Simulation summary

Cr3PtN (space group Pm-3m) was studied in BEEF-vdW (remark: not the ground state; doubtful), where its density of states within about 0.2 eV of the Fermi energy equals 1.531 states/eV per atom.
Experimentally, ZnTe (F-43m) has a highest zone-centre phonon of 177 cm⁻¹ (zinc blende, single crystal, 300 K, off-resonance Raman). ZnTe (space group F-43m) was studied in DFT-PBEsol (remark: without LO-TO splitting), where its highest-frequency Γ mode without LO–TO splitting equals 181 cm⁻¹.
K2SrSnS4 (space group I-42m) (biaxial ε_∥ = -3%, (001) plane) was studied in r2SCAN+D3(BJ), where its ε_s equals 8.8.
Pt5AgP (space group P4/mmm) was studied in MACE-MPA-0 (machine-learned potential), where its formation energy per atom equals -0.20 eV per atom.
K2BeGeTe4 (space group I-4) was studied in DFT (r2SCAN), where its orientationally averaged effective hole mass (harmonic average) equals 0.484 m_e.
Within optB86b-vdW, Ga4BSb5 (space group R3m) (at the lattice parameters of Al4BSb5) is found to have a density of states within about 0.2 eV of the Fermi energy of 0.040 states/eV per atom.
Within DFT-PBEsol, TiCo3Al2 (space group P4/mmm) is found to have a mean atomic volume of 11.8 Å³ per atom.
BaRuIn3 (space group Pm-3m) was studied in AM05, where its formation energy per atom equals -0.25 eV per atom.
AlTaO4 (space group I41md) was studied in MN12-SX, where its calculated band gap E_g equals 4.52 eV.
In the lab, MoN (P63mc) shows a band gap of 0 eV (a metal, no gap). Within mBEEF, NbO-type MoN is found to have a calculated band gap E_g of 0.00 eV.
Within DFT (r2SCAN), Cs2CaS2O8 (space group R-3m) is found to have a conduction-band effective mass of 0.58 m_e.
Within DFT-PBEsol, Ba2CaB2O6 (space group R-3m) is found to have a formation energy per atom of -2.95 eV per atom.
ScZnRhO4 (space group Imma) was studied in r2SCAN+D3(BJ) (remark: without LO-TO splitting), where its highest-frequency Γ mode without LO–TO splitting equals 657 cm⁻¹.
ordered BCl1.5I1.5 (space group P-6) was studied in r2SCAN+D3(BJ), where its mean atomic volume equals 35.3 Å³ per atom.
CsAgS (space group P63/mmc) was studied in vdW-DF3-opt2, where its formation energy per atom equals -0.77 eV per atom.
Within hybrid DFT (HSE06), Nb5Ru (space group Cmmm) is found to have a formation energy per atom of -0.22 eV per atom.